DFT results

formula  space group  case  method  remark  ω_max(Γ) [cm^-1]  measured
GdVO4  P4/nbm  -1% uniaxial strain along [110]  r²SCAN  without LO-TO splitting  819  unstrained GdVO4 (I41/a): highest zone-centre phonon = 830 cm⁻¹ (Raman)
CdZnSc4O8  F-43m  -  PBEsol  without LO-TO splitting  647  -
MgCd2HgTe4  P-42m  at 2 GPa  r²SCAN  without LO-TO splitting  266  -
WIn2AsO8  Cmmm  -  PBEsol  without LO-TO splitting  816  -
W2Ti2S7Se  P3m1  biaxial ε∥ = +1.5%, (0001) plane  rVV10  without LO-TO splitting  393  -
Ga2AlBP4  R3m  -  r²SCAN  without LO-TO splitting  725  -
copper(I) dicyanamide (CuC2N3)  Cmcm  -  PET-OMAD-S+D3(BJ) (machine-learned potential)  without LO-TO splitting  2409  highest zone-centre phonon = 2294 cm⁻¹ (powder, Raman and infrared spectroscopy)
ZrSn3S4Se4  P3m1  -  r2SCAN+D3(BJ)  without LO-TO splitting  336  -